DFT results

We ran CHGNet 0.3.0 (machine-learned potential) on Th2SbN2 in I4/mmm and found that its atomic volume is 22.7 A^3/atom. As measured, it has a volume of 22.25 Å³/atom (diffraction). When CaCdF4 in P4/mmm (+1.6% biaxial strain in the (100) plane) is calculated with hybrid DFT (HSE06), the computed direct band gap is 6.292 eV.